Task: estimate the PBE+U result for Na2MnF6 (space group P-3m1).
Answer: a-axis lattice constant 9.590 Å and lattice constant c 4.656 Å

Task: estimate the r²SCAN result for CdMg2ZnS3Se (space group Cm) (biaxially strained by -1.2% in the (001) plane).
Answer: a-axis lattice constant 8.008 Å, unit-cell parameter b 7.999 Å, lattice constant c 5.768 Å, mass density 3.609 g cm⁻³, mean nearest-neighbor separation 2.413 Å and shortest S–neighbor distance in the first coordination shell 2.356 Å

Task: estimate the GGA-PBE result for Ba2LaTaO6 (space group R-3) (at 4 GPa).
Answer: a-axis lattice constant 6.142 Å, lattice constant c 14.72 Å, mass density 7.154 g cm⁻³, mean nearest-neighbor separation 2.181 Å, shortest O–neighbor distance in the first coordination shell 2.007 Å and maximum first-shell O–neighbour separation r_max 2.007 Å

Q: What does GGA-PBEsol give for NbRu (space group P4/mmm) (under an applied pressure of 10 GPa)?
A: The a-axis lattice constant is 2.992 Å, the lattice constant c is 3.325 Å, the mass density is 10.82 g cm⁻³, the mean nearest-neighbor separation is 2.691 Å, the shortest Ru–neighbor distance in the first coordination shell is 2.691 Å and the maximum first-shell Ru–neighbour separation r_max is 3.325 Å.
As measured, NbRu (P4/mmm) at ambient pressure has a = 3.053, c = 3.408 Å (diffraction).

Task: estimate the r²SCAN result for tetragonal palladium oxide (space group P42/mmc).
Answer: a-axis lattice constant 3.056 Å, lattice constant c 5.373 Å, mass density 8.103 g cm⁻³ and mean nearest-neighbor separation 2.034 Å
Experimentally, PdO (P42/mmc) has a = 3.035, c = 5.325 Å (tetragonal) and a density of 8.3 g/cm³ (tetragonal, 298 K).

Q: What does r²SCAN give for Zr2Ti2NbN5 (space group C2/m) (biaxially strained by -3% in the (001) plane)?
A: The a-axis lattice constant is 10.05 Å, the unit-cell parameter b is 3.035 Å, the lattice constant c is 7.835 Å, the mass density is 7.034 g cm⁻³, the mean nearest-neighbor separation is 2.134 Å and the shortest Ti–neighbor distance in the first coordination shell is 2.074 Å.

Q: What does PBE+D3(BJ) give for GaAl2B3N6 (space group Cm)?
A: The a-axis lattice constant is 10.99 Å, the unit-cell parameter b is 2.707 Å, the lattice constant c is 8.511 Å, the mass density is 3.738 g cm⁻³, the mean nearest-neighbor separation is 1.610 Å and the conventional unit-cell parameter β is 122.6 °.

Task: estimate the r²SCAN result for KSrI3 (space group P4/mbm).
Answer: a-axis lattice constant 8.726 Å, lattice constant c 6.423 Å, mass density 3.446 g cm⁻³ and mean nearest-neighbor separation 3.348 Å

Task: estimate the r2SCAN+D3(BJ) result for MgCdSnO3 (space group P4mm).
Answer: a-axis lattice constant 4.003 Å, lattice constant c 11.77 Å, mass density 5.347 g cm⁻³ and mean nearest-neighbor separation 2.122 Å

Task: estimate the rVV10 result for InB3N4 (space group Imm2) (under an applied pressure of 3 GPa).
Answer: a-axis lattice constant 2.678 Å, unit-cell parameter b 11.89 Å, lattice constant c 5.722 Å, mass density 3.705 g cm⁻³, mean nearest-neighbor separation 1.465 Å and average distance from the In site to its 3 nearest neighbors 2.049 Å

Task: estimate the PBE+D3(BJ) result for Sb2SSeI2 (space group Pmn21).
Answer: a-axis lattice constant 4.082 Å, unit-cell parameter b 8.547 Å, lattice constant c 10.25 Å, mass density 5.651 g cm⁻³, mean nearest-neighbor separation 2.764 Å and shortest I–neighbor distance in the first coordination shell 3.125 Å

Q: What does GGA-PBE give for Sc2AlN3 (space group I4/mmm)?
A: The a-axis lattice constant is 3.129 Å, the lattice constant c is 13.08 Å, the mass density is 4.122 g cm⁻³ and the mean nearest-neighbor separation is 2.102 Å.

Task: estimate the GGA-PBE result for Ba3ZnP2S (space group P4/mmm) (under an applied pressure of 0.5 GPa).
Answer: a-axis lattice constant 4.642 Å, lattice constant c 10.88 Å, mass density 4.048 g cm⁻³, mean nearest-neighbor separation 2.741 Å, shortest Ba–neighbor distance in the first coordination shell 3.106 Å and maximum first-shell Ba–neighbour separation r_max 3.285 Å

Q: What does GGA-PBEsol give for Al2NP (space group R3m)?
A: The a-axis lattice constant is 3.447 Å, the lattice constant c is 17.43 Å, the mass density is 2.749 g cm⁻³, the mean nearest-neighbor separation is 2.027 Å, the shortest P–neighbor distance in the first coordination shell is 2.252 Å and the maximum first-shell P–neighbour separation r_max is 2.343 Å.

Task: estimate the GGA-PBEsol result for BeHfSi (space group P63/mmc).
Answer: a-axis lattice constant 3.686 Å, lattice constant c 7.042 Å, mass density 8.642 g cm⁻³ and mean nearest-neighbor separation 2.339 Å

Task: estimate the GGA-PBE result for SnSi6C7 (space group I-4m2) (biaxially strained by +2% in the (001) plane).
Answer: a-axis lattice constant 3.225 Å, lattice constant c 31.02 Å, mass density 3.823 g cm⁻³, mean nearest-neighbor separation 1.940 Å, shortest C–neighbor distance in the first coordination shell 1.910 Å and maximum first-shell C–neighbour separation r_max 2.142 Å

Q: What does LDA give for BAl5N5P (space group P3m1)?
A: The a-axis lattice constant is 3.107 Å, the lattice constant c is 15.18 Å, the mass density is 3.228 g cm⁻³, the mean nearest-neighbor separation is 1.839 Å, the shortest B–neighbor distance in the first coordination shell is 1.580 Å and the maximum first-shell B–neighbour separation r_max is 1.580 Å.

Task: estimate the GGA-PBE result for ScPdZnAl (space group F-43m).
Answer: a-axis lattice constant 6.398 Å, mass density 6.182 g cm⁻³ and mean nearest-neighbor separation 2.770 Å

Q: What does GGA-PBE give for ordered Mg0.5Zn0.5O (space group P4/mmm) (biaxially strained by +1% in the (001) plane)?
A: The a-axis lattice constant is 3.071 Å, the lattice constant c is 4.252 Å, the mass density is 5.040 g cm⁻³, the mean nearest-neighbor separation is 2.126 Å, the shortest Mg–neighbor distance in the first coordination shell is 2.126 Å and the maximum first-shell Mg–neighbour separation r_max is 2.171 Å.

Task: estimate the GGA-PBEsol result for lithium niobate (space group Pna21) (biaxially strained by +2.4% in the (001) plane).
Answer: a-axis lattice constant 5.510 Å, unit-cell parameter b 5.262 Å, lattice constant c 7.486 Å, mass density 4.524 g cm⁻³, mean nearest-neighbor separation 1.934 Å and shortest Li–neighbor distance in the first coordination shell 2.023 Å
In the lab, unstrained LiNbO3 (R3c) shows a density of 4.7 g/cm³ (single crystal, Li-deficient).

Task: estimate the GGA-PBE result for TaVN2 (space group Imm2).
Answer: a-axis lattice constant 2.875 Å, unit-cell parameter b 5.551 Å, lattice constant c 4.940 Å, mass density 10.95 g cm⁻³ and mean nearest-neighbor separation 2.140 Å

Q: What does GGA-PBEsol give for Na5MnO5 (space group C2/c) (spin polarisation off)?
A: The a-axis lattice constant is 6.088 Å, the unit-cell parameter b is 10.04 Å, the lattice constant c is 9.692 Å, the mass density is 2.937 g cm⁻³ and the mean nearest-neighbor separation is 1.995 Å.

Task: estimate the GGA-PBE result for ordered Sc0.5In0.5N (space group R-3m) ([1-100] axis strained uniaxially by -1.2%).
Answer: a-axis lattice constant 3.259 Å, lattice constant c 15.80 Å, mass density 6.386 g cm⁻³, mean nearest-neighbor separation 2.267 Å, shortest Sc–neighbor distance in the first coordination shell 2.248 Å and maximum first-shell Sc–neighbour separation r_max 2.271 Å

Task: estimate the GGA-PBE result for InGaPSb (space group P3m1) (biaxially strained by +2.4% in the (0001) plane).
Answer: a-axis lattice constant 4.393 Å, lattice constant c 7.000 Å, mass density 4.788 g cm⁻³, mean nearest-neighbor separation 2.543 Å, shortest Sb–neighbor distance in the first coordination shell 2.698 Å and maximum first-shell Sb–neighbour separation r_max 2.875 Å

Q: What does GGA-PBEsol give for MgPbSSe (space group R3m)?
A: The a-axis lattice constant is 3.982 Å, the lattice constant c is 19.98 Å, the mass density is 6.220 g cm⁻³ and the mean nearest-neighbor separation is 2.759 Å.

Q: What does PBE+D3(BJ) give for ordered GeS1.25Se0.75 (space group P3m1)?
A: The a-axis lattice constant is 3.475 Å, the lattice constant c is 23.33 Å, the mass density is 4.679 g cm⁻³, the mean nearest-neighbor separation is 2.469 Å, the shortest Se–neighbor distance in the first coordination shell is 2.530 Å and the maximum first-shell Se–neighbour separation r_max is 2.538 Å.

Q: What does GGA-PBEsol give for TaNb2VO10 (space group P-4) (biaxially strained by -1.2% in the (001) plane)?
A: The a-axis lattice constant is 6.755 Å, the lattice constant c is 4.078 Å, the mass density is 5.155 g cm⁻³, the mean nearest-neighbor separation is 1.774 Å, the shortest V–neighbor distance in the first coordination shell is 1.716 Å and the maximum first-shell V–neighbour separation r_max is 1.716 Å.

Q: What does GGA-PBEsol give for Al (space group Im-3m)?
A: The a-axis lattice constant is 3.211 Å, the mass density is 2.706 g cm⁻³ and the mean nearest-neighbor separation is 2.781 Å.
In the lab, Al (cubic, Fm-3m) shows a density of 2.7 g/cm³ (293 K).

Q: What does GGA-PBEsol give for MnCo7 (space group P4/mmm)?
A: The a-axis lattice constant is 3.466 Å, the lattice constant c is 6.931 Å, the mass density is 9.321 g cm⁻³ and the mean nearest-neighbor separation is 2.450 Å.

Q: What does GGA-PBEsol give for ordered AlP0.5Sb0.5 (space group R3m)?
A: The a-axis lattice constant is 4.106 Å, the lattice constant c is 20.25 Å, the mass density is 3.484 g cm⁻³ and the mean nearest-neighbor separation is 2.450 Å.

Q: What does PBE+U give for CaB2MnO6 (space group R-3)?
A: The a-axis lattice constant is 4.772 Å and the lattice constant c is 15.86 Å.

Q: What does r²SCAN give for rhombohedral bismuth (space group R-3m)?
A: The a-axis lattice constant is 4.535 Å, the lattice constant c is 12.36 Å, the mass density is 9.458 g cm⁻³ and the mean nearest-neighbor separation is 3.073 Å.
When Bi (R-3m) is measured, a = 4.546, c = 11.862 Å (hexagonal axes, 298 K, asymmetric X-ray film method) and the density is 9.8 g/cm³ (A7, 293 K).